DFT results

[PBE+U] CoMgNa2F7 (Imma): total magnetic moment per atom = 0.0 Bohr magnetons per atom
[DFT (PBE)] Cr2PbGeO6 (P4mm): total magnetic moment per atom = 0.4 Bohr magnetons per atom
[DFT (PBEsol)] SnNiTi (F-43m), on the lattice of HfNiSn: total magnetic moment per atom = 0.0 Bohr magnetons per atom
[DFT (r2SCAN)] NiCoRu (I4mm): total magnetic moment per atom = 0.9 Bohr magnetons per atom
[DFT-LDA] TaPb2FeO6 (Pmna) (remark: not the ground state): total magnetic moment per atom = 0.4 Bohr magnetons per atom
[AM05] MnCoAsCl (P3m1), at 4 GPa: total magnetic moment per atom = 0.6 Bohr magnetons per atom
[hybrid DFT (HSE06)] MnMgK2F6 (C2/m): total magnetic moment per atom = 0.5 Bohr magnetons per atom
[DFT (PBEsol)] PtFe (Pm-3m) (remark: not the ground state): total magnetic moment per atom = 1.7 Bohr magnetons per atom; vs experiment: PtFe (P4/mmm): saturation moment per atom = 1.7 μB (magnetization)
[PBE+U] V4ZnCoO8 (I-4): total magnetic moment per atom = 0.4 Bohr magnetons per atom
[DFT (PBE)] Sm2YCdZn4 (R-3m): total magnetic moment per atom = 1.5 Bohr magnetons per atom
[DFT (r2SCAN)] Bi2PrO4I (P4/mmm): total magnetic moment per atom = 0.2 Bohr magnetons per atom
[DFT (PBE)] Cu3Co (Pmmm): total magnetic moment per atom = 0.4 Bohr magnetons per atom
[PBE+rVV10L] Ti2Cl3Br3, two-dimensional crystal, +1% biaxial strain in its plane: total magnetic moment per atom = 0.2 Bohr magnetons per atom
[DFT-LDA] VZrS4 (P-6m2) (remark: doubtful): total magnetic moment per atom = 0.1 Bohr magnetons per atom
[BLYP] Fe4NiCo3 (Im-3m): total magnetic moment per atom = 2.1 Bohr magnetons per atom
[vdW-DF-cx] Nb2FeAlBa4O12 (Amm2), +4.5% uniaxial strain along [010], other dimensions held: total magnetic moment per atom = 0.2 Bohr magnetons per atom
[DFT (r2SCAN)] AlMn3C (Pm-3m): total magnetic moment per atom = 1.9 Bohr magnetons per atom; vs experiment: saturation moment per atom = 0.726 μB (powder, 77 K, Faraday balance)
[DFT (r2SCAN)] B2 MnNi (Pm-3m): total magnetic moment per atom = 2.4 Bohr magnetons per atom
[RPBE] Ta2CoO6 (P4_2/mnm), +1.5% uniaxial strain along [100]: total magnetic moment per atom = 0.3 Bohr magnetons per atom
[DFT (PBE)] CrNb4CN4 (R3m): total magnetic moment per atom = 0.2 Bohr magnetons per atom
[RPBE] InCuCo (P3m1): total magnetic moment per atom = 0.4 Bohr magnetons per atom
[DFT (PBE)] FeNi (R-3m): total magnetic moment per atom = 1.6 Bohr magnetons per atom; vs experiment: Fe0.5Ni0.5 (alloy, Fm-3m): saturation moment per atom = 1.56 μB (single crystal, 300 K, disordered, volume magnetization)
[DFT (PBE)] Ti2Ni2CoAs4 (Cmce): total magnetic moment per atom = 0.0 Bohr magnetons per atom
[DFT-LDA] CoPt2Ni (P3m1), -1.5% biaxial strain in the (0001) plane: total magnetic moment per atom = 0.8 Bohr magnetons per atom